First-principles data

betaI-Li2CoSiO4; r²SCAN+U (remark: without LO-TO splitting); highest optical phonon frequency at Γ: 1003 cm-1
rhombohedral Cd5SeS4 (space group R3m, No. 160); r²SCAN+rVV10 (remark: without LO-TO splitting); highest optical phonon frequency at Γ: 299 cm-1
rhombohedral Bi2Ge3Te6 (space group R3m, No. 160); r²SCAN+rVV10 (remark: without LO-TO splitting); highest optical phonon frequency at Γ: 188 cm-1
GaWMoO6 (space group Pc); r²SCAN+U (remark: without LO-TO splitting); highest optical phonon frequency at Γ: 821 cm-1
cubic Pd17Se15 (space group Pm-3m, No. 221); r2SCAN (remark: without LO-TO splitting); highest optical phonon frequency at Γ: 254 cm-1
monoclinic SrMg3Si2 (space group C2/m, No. 12); r2SCAN (remark: without LO-TO splitting); highest optical phonon frequency at Γ: 364 cm-1
chalcopyrite MgSiAs2; r2SCAN (remark: without LO-TO splitting); highest optical phonon frequency at Γ: 393 cm-1
tetragonal MgZr4N5 (space group I4/m, No. 87); r2SCAN (remark: without LO-TO splitting); highest optical phonon frequency at Γ: 545 cm-1
orthorhombic Ba6Mg7H26 (space group Immm, No. 71); r2SCAN (remark: without LO-TO splitting); highest optical phonon frequency at Γ: 1406 cm-1
SrCaPb (space group Pnma); r2SCAN (remark: without LO-TO splitting); highest optical phonon frequency at Γ: 183 cm-1
CdZn3Se4 (space group P-4m2); r²SCAN+rVV10 (remark: without LO-TO splitting); highest optical phonon frequency at Γ: 234 cm-1
ZnGe(SO4)3 (space group R3c); r2SCAN (remark: without LO-TO splitting); highest optical phonon frequency at Γ: 1352 cm-1
orthorhombic Pb5Zr3Ti2O15 (space group Cmm2, No. 35); r2SCAN (remark: has imaginary modes; without LO-TO splitting); highest optical phonon frequency at Γ: 779 cm-1
orthorhombic CaNiPdO4 (space group Imma, No. 74); r²SCAN+U (remark: has imaginary modes; without LO-TO splitting); highest optical phonon frequency at Γ: 645 cm-1
hexagonal Y3(SeO3)4F (space group P6_3, No. 173); r2SCAN (remark: without LO-TO splitting); highest optical phonon frequency at Γ: 888 cm-1
tetragonal Zr2FePdBi2 (space group I-42d, No. 122); r2SCAN (remark: without LO-TO splitting); highest optical phonon frequency at Γ: 234 cm-1
tetragonal InMoSbO6 (space group P4_2nm, No. 102); r2SCAN (remark: without LO-TO splitting); highest optical phonon frequency at Γ: 745 cm-1
orthorhombic Li3BS3 (space group Pnma, No. 62); r2SCAN (remark: without LO-TO splitting); highest optical phonon frequency at Γ: 860 cm-1
hexagonal WRu3 (space group P-6m2, No. 187); r2SCAN (remark: without LO-TO splitting); highest optical phonon frequency at Γ: 213 cm-1
Ba2CuSbO6 (space group I4/mmm); r2SCAN (remark: has imaginary modes; without LO-TO splitting); highest optical phonon frequency at Γ: 706 cm-1
Ca3Bi2 (space group P-3m1); r²SCAN+rVV10 (remark: without LO-TO splitting); highest optical phonon frequency at Γ: 186 cm-1
KCaF3 (space group Pnma); r2SCAN (remark: without LO-TO splitting); highest optical phonon frequency at Γ: 445 cm-1
monoclinic Hf2Se3S3 (space group Pm, No. 6); r²SCAN+rVV10 (remark: without LO-TO splitting); highest optical phonon frequency at Γ: 522 cm-1
tetragonal KAlTe2 (space group I4/mcm, No. 140); r²SCAN+rVV10 (remark: without LO-TO splitting); highest optical phonon frequency at Γ: 345 cm-1
Mn3FeAl4 (space group P4/mmm); r2SCAN (remark: has imaginary modes; without LO-TO splitting); highest optical phonon frequency at Γ: 334 cm-1
trigonal Y2SiCl2 (space group P-3m1, No. 164); r²SCAN+rVV10 (remark: without LO-TO splitting); highest optical phonon frequency at Γ: 349 cm-1
marcasite LiO2 (space group Pnnm, No. 58); r2SCAN (remark: without LO-TO splitting); highest optical phonon frequency at Γ: 1247 cm-1
monoclinic AgCuFeF6 (space group C2/c, No. 15); r²SCAN+U (remark: without LO-TO splitting); highest optical phonon frequency at Γ: 532 cm-1
orthorhombic La2Hf2O7 (space group Cmc2_1, No. 36); r2SCAN (remark: without LO-TO splitting); highest optical phonon frequency at Γ: 775 cm-1; vs experiment: La2Hf2O7 (pyrochlore, Fd-3m): highest zone-centre phonon = 755 cm⁻¹ (powder, highest Raman-active mode, F2g, Raman spectroscopy)
hexagonal HfS2 (space group P6_3/mmc, No. 194); r²SCAN+rVV10 (remark: has imaginary modes; without LO-TO splitting); highest optical phonon frequency at Γ: 335 cm-1; vs experiment: HfS2 (1T, P-3m1): highest zone-centre phonon = 340.2 cm⁻¹ (300 K, Raman scattering)
TlBa2(OH)7 (space group C2/c); r2SCAN (remark: without LO-TO splitting); highest optical phonon frequency at Γ: 3778 cm-1
zircon-type LuVO4 (space group I41/amd); r2SCAN (remark: without LO-TO splitting); highest optical phonon frequency at Γ: 922 cm-1; vs experiment: highest zone-centre phonon = 901 cm⁻¹ (Raman)